crystal	space group	expt.	method	result
Cu$_2$TeCl$_2$	P$\bar{1}$, #2	-	hybrid DFT (HSE06)	calculated lowest direct bandgap 0.56 eV; calculated band gap with SOC 0.47 eV; calculated SOC-corrected minimum direct gap 0.58 eV
Ba(PF$_6$)Cl	R3m, #160	-	hybrid DFT (HSE06)	calculated lowest direct bandgap 7.03 eV; calculated band gap with SOC 7.03 eV
double perovskite Y2NiRuO6	-	-	hybrid DFT (HSE06)	calculated lowest direct bandgap 1.89 eV
SrIn2USe4	P2/m	-	hybrid DFT (HSE06)	calculated lowest direct bandgap 1.40 eV
MgZn$_3$Se$_4$	P$\bar{4}$3m, #215	-	GW (G₀W₀@r²SCAN)	calculated lowest direct bandgap 3.06 eV; quasiparticle renormalization factor Z at the VBM 0.78; quasiparticle weight at the conduction band minimum 0.81; calculated band gap with SOC 2.94 eV; calculated SOC-corrected minimum direct gap 2.94 eV
Ba$_4$Mn$_3$PuO$_{12}$	C2/m, #12	-	hybrid DFT (HSE06)	calculated lowest direct bandgap 2.77 eV
Sn$_3$(AsO$_4$)F$_3$	R3, #146	-	hybrid DFT (HSE06)	calculated lowest direct bandgap 4.69 eV; calculated band gap with SOC 4.60 eV; calculated SOC-corrected minimum direct gap 4.63 eV
C$_{34}$H$_{24}$N$_6$O$_{10}$Zn$_2$	P$\bar{1}$, #2	-	hybrid DFT (HSE06)	calculated lowest direct bandgap 3.62 eV; calculated band gap with SOC 3.51 eV
C$_6$H$_{10}$N$_{18}$O$_4$	P2$_1$/c, #14	-	hybrid DFT (HSE06)	calculated lowest direct bandgap 3.23 eV; calculated band gap with SOC 3.13 eV
HgBr2	P-3m1	HgBr2 (Cmc21): optical gap 3.6 eV (from a Tauc plot, at an unstated temperature, by diffuse reflectance), band gap 3.3 eV	r²SCAN+rVV10	calculated lowest direct bandgap 2.15 eV; calculated band gap with SOC 1.85 eV
Sr$_6$Lu$_2$Al$_4$O$_{15}$	C2, #5	-	hybrid DFT (HSE06)	calculated lowest direct bandgap 5.77 eV; calculated band gap with SOC 5.70 eV; calculated SOC-corrected minimum direct gap 5.77 eV
Rb$_2$ZrMo$_3$O$_{12}$	C2/c, #15	-	DFT (r2SCAN)	calculated lowest direct bandgap 4.02 eV
Ba6Sn7S20	C2/c	-	r²SCAN+rVV10	calculated lowest direct bandgap 1.94 eV; calculated band gap with SOC 1.94 eV
Cs$_2$Rb$_3$OsO$_6$	C2/m, #12	-	hybrid DFT (HSE06)	calculated lowest direct bandgap 1.35 eV
HfAt$_2$O$_7$	Cmcm, #63	-	hybrid DFT (HSE06)	calculated lowest direct bandgap 4.01 eV; calculated band gap with SOC 3.03 eV; calculated SOC-corrected minimum direct gap 3.14 eV
ZrF$_4$	P2$_1$/c, #14	-	hybrid DFT (HSE06)	calculated lowest direct bandgap 7.88 eV; calculated band gap with SOC 7.84 eV
CuPS$_4$	C2/c, #15	-	hybrid DFT (HSE06)	calculated lowest direct bandgap 1.80 eV; calculated band gap with SOC 1.71 eV
BiOF	P21/c	BiOF (P4/nmm): band gap 3.64 eV (optical gap), band gap 3.6 eV (direct)	hybrid DFT (HSE06)	calculated lowest direct bandgap 4.45 eV; calculated band gap with SOC 3.90 eV; calculated SOC-corrected minimum direct gap 3.96 eV
Rb$_3$NaIr$_2$O$_8$	C2/m, #12	-	hybrid DFT (HSE06)	calculated lowest direct bandgap 1.91 eV
K2MnF6	Fm-3m	-	hybrid DFT (HSE06)	calculated lowest direct bandgap 5.77 eV
Ba$_3$AsN	Pnma, #62	-	hybrid DFT (HSE06)	calculated lowest direct bandgap 1.07 eV; calculated band gap with SOC 1.03 eV
Na2Y2UTe6	C2/m	-	hybrid DFT (HSE06)	calculated lowest direct bandgap 1.74 eV
Tl$_3$MoBr$_2$Cl$_6$	P$\bar{1}$, #2	-	hybrid DFT (HSE06)	calculated lowest direct bandgap 1.39 eV
Rb$_2$InNpCl$_6$	P2$_1$/c, #14	-	r²SCAN+U	calculated lowest direct bandgap 2.74 eV; calculated band gap with SOC 2.60 eV